La₂ScTe (lanthanum scandium telluride) (R3̄m, no. 166) / WC / average DOS within approximately ±0.2 eV of the Fermi level 1.407 states/eV per atom / Fermi-surface average of vF 1.949 10⁵ m/s
intermetallic Mo₂Al₃ (I4/mmm, no. 139), at a pressure of 1.5 GPa / DFT-LDA / average DOS within approximately ±0.2 eV of the Fermi level 0.527 states/eV per atom
Zr2VReGe2 (P-4m2) / MS-PBEl / average DOS within approximately ±0.2 eV of the Fermi level 0.712 states/eV per atom
intermetallic Sc₄IrAu₂Zn (R3̄m, no. 166) / DFT (PBEsol) / average DOS within approximately ±0.2 eV of the Fermi level 0.721 states/eV per atom
η-Sn₄Au (Ccce, no. 68), +3.6% strain along [100], no Poisson relaxation / revTPSS / average DOS within approximately ±0.2 eV of the Fermi level 0.494 states/eV per atom
intermetallic SrMgGa₄ (P6/mmm, no. 191) / DFT-LDA / average DOS within approximately ±0.2 eV of the Fermi level 0.452 states/eV per atom
Sr2MnReO6 (Fm-3m), at 16 GPa / DFT (PBEsol) (remark: doubtful) / average DOS within approximately ±0.2 eV of the Fermi level 0.431 states/eV per atom / DOS spin polarization near EF -54.71 % / max. atomic spin moment ms 1.663 μB
Ti₂TaC (titanium tantalum carbide) (P6₃/mmc, no. 194) / WC / average DOS within approximately ±0.2 eV of the Fermi level 0.949 states/eV per atom
D019 Ir₃W, applied [112̄0]–[11̄00] shear of +6.75% / mBEEF / average DOS within approximately ±0.2 eV of the Fermi level 0.545 states/eV per atom
HfPtTe4 (C2/m) / rev-vdW-DF2 / average DOS within approximately ±0.2 eV of the Fermi level 0.412 states/eV per atom
intermetallic TiCoCuNi (F4̄3m, no. 216) / DFT (PBEsol) / average DOS within approximately ±0.2 eV of the Fermi level 0.939 states/eV per atom / Fermi-surface average of vF 2.000 10⁵ m/s
intermetallic IrSn (Pm3̄m, no. 221) / OFR2 / average DOS within approximately ±0.2 eV of the Fermi level 1.044 states/eV per atom / Fermi-surface average of vF 3.993 10⁵ m/s / ΔE relative to P63/mmc 374.0 meV atom⁻¹
CuAg₂SiSTe₃ (Cm, no. 8) / HSE06 hybrid DFT / average DOS within approximately ±0.2 eV of the Fermi level 0.215 states/eV per atom
Hf₆InGaN (hafnium indium gallium nitride) (F4̄3m, no. 216) / HSE12s / average DOS within approximately ±0.2 eV of the Fermi level 0.661 states/eV per atom
intermetallic SrGaBi₂ (P4/mmm, no. 123) / TM / average DOS within approximately ±0.2 eV of the Fermi level 0.357 states/eV per atom / Fermi-surface average of vF 8.543 10⁵ m/s
MnGe (P6/mmm) / PBEsol+SOC / average DOS within approximately ±0.2 eV of the Fermi level 0.621 states/eV per atom / max. atomic spin moment ms 2.057 μB / maximum magnitude of the site-projected orbital moment 0.026 μB; vs lab value: MnGe (B20 cubic, P213): ordered moment = 1.83 μB (for Mn, 10 K, neutron powder diffraction)
intermetallic NiPt₃ (P4/nmm, no. 129) / MS2 / average DOS within approximately ±0.2 eV of the Fermi level 1.253 states/eV per atom / DOS spin polarization near EF -6.88 % / max. atomic spin moment ms 0.835 μB
TiPtSe₄ (titanium platinum selenide) (P2/m, no. 10) / rev-vdW-DF2 / average DOS within approximately ±0.2 eV of the Fermi level 0.330 states/eV per atom
intermetallic Ni₃Au (P6₃/mmc, no. 194), at the lattice parameters of Ni₃In / DFT-LDA / average DOS within approximately ±0.2 eV of the Fermi level 1.961 states/eV per atom / DOS spin polarization near EF -77.48 % / max. atomic spin moment ms 0.529 μB
PdNiPtSi2 (Pmc21) / DFT (PBEsol) / average DOS within approximately ±0.2 eV of the Fermi level 0.148 states/eV per atom
NbO (niobium(II) oxide) (P4/nmm, no. 129), at the lattice parameters of VO / PBEsol+U / average DOS within approximately ±0.2 eV of the Fermi level 0.354 states/eV per atom / Fermi-surface average of vF 6.979 10⁵ m/s
MgYRh₂Si₂ (magnesium yttrium rhodium silicide) (P3̄m1, no. 164) / DFT (PBEsol) / average DOS within approximately ±0.2 eV of the Fermi level 0.421 states/eV per atom / modulus of rigidity (Hill average) 66.66 GPa / VRH Young's modulus 169.6 GPa / elastic stiffness constant C11 247.9 GPa / elastic stiffness constant C12 96.12 GPa / elastic stiffness constant C13 68.44 GPa
ScPt5In2 (I4/mmm), +1.5% biaxial strain in the (001) plane / DFT-LDA / average DOS within approximately ±0.2 eV of the Fermi level 0.276 states/eV per atom
Sc₃O (scandium oxide) (P6₃/mcm, no. 193) / DFT (PBEsol) / average DOS within approximately ±0.2 eV of the Fermi level 1.000 states/eV per atom / modulus of rigidity (Hill average) 55.38 GPa / VRH Young's modulus 136.8 GPa / elastic stiffness constant C11 154.5 GPa / elastic stiffness constant C12 58.50 GPa / elastic stiffness constant C13 39.02 GPa